First-principles data

Ge-IV | SevenNet-l3i5 (machine-learned potential) | volume 22 Å³ per atom; vs measured: Ge (Fd-3m): volume = 22.63 Å³/atom (diffraction)
YBiCl6 [P4/mmm] | PBEsol | volume 37 Å³ per atom